La3CuGeS7 (P63): calculated and measured properties

Lattice constant a
- calculated, DFT-r2SCAN: 10.37 Å
- calculated, DFT-PBEsol: 10.23 Å
- expt.: 10.3 Å (hexagonal)

Lattice constant c
- calculated, DFT-r2SCAN: 5.917 Å
- calculated, DFT-PBEsol: 5.818 Å
- expt.: 5.83 Å (hexagonal)
- expt.: 5.862 Å (hexagonal)
- expt.: 5.862 Å (296 K, diffraction)

Volume
- calculated, DFT-r2SCAN: 22.94 Å³/atom
- calculated, r2SCANh: 22.88 Å³/atom
- calculated, DFT-HSE06: 22.76 Å³/atom
- calculated, DFT-PBEsol: 21.96 Å³/atom
- calculated, PET-OMat-S (machine-learned potential): 23 Å³/atom
- expt.: 22.41 Å³/atom (296 K, diffraction)

Band gap
- calculated, r2SCANh: 2.68 eV
- calculated, DFT-r2SCAN: 2.07 eV
- calculated, DFT-PBEsol: 1.68 eV
- calculated, DFT-HSE06: 2.70 eV
- expt.: 2.57 eV (hexagonal, approximate)